Simulation summary

Task: estimate the MACE-MPA-0 (machine-learned potential) result for CoAuCu2Sn4 in P2/m (ε_biax = -3% in the (001) plane).
Answer: volume per atom 19 Å³/atom

Task: estimate the DFT-LDA result for ordered Hg0.5Zn0.5O in Cmmm (+3.6% uniaxial strain parallel to [100]).
Answer: volume per atom 15 Å³/atom

Task: estimate the PET-MAD-S 1.6 (machine-learned potential) result for WTiO4 in Cmmm (+3% uniaxial strain parallel to [010]).
Answer: volume per atom 11 Å³/atom

Task: estimate the PBE+D3(BJ) result for WNbS4 in P-6m2 (ε_biax = -1% in the (0001) plane).
Answer: volume per atom 18 Å³/atom

Task: estimate the MACE-MPA-0 (machine-learned potential) result for CaCNSb in R3m (at 1 GPa).
Answer: volume per atom 21 Å³/atom

Q: What does PBEsol+D3(BJ) give for wurtzite InAs (+2% uniaxial strain parallel to [1-100])?
A: The volume per atom is 27 Å³/atom.
Measurements on unstrained InAs (F-43m) find a volume of 27.79 Å³/atom (diffraction).

Q: What does WC give for HfMoCN in P3m1 (+1.5% biaxial strain in the (0001) plane)?
A: The volume per atom is 11 Å³/atom.

Q: What does DFT-LDA give for LuAu2In in Fm-3m?
A: The volume per atom is 19 Å³/atom.
Experimentally, it has a volume of 19.84 Å³/atom (diffraction).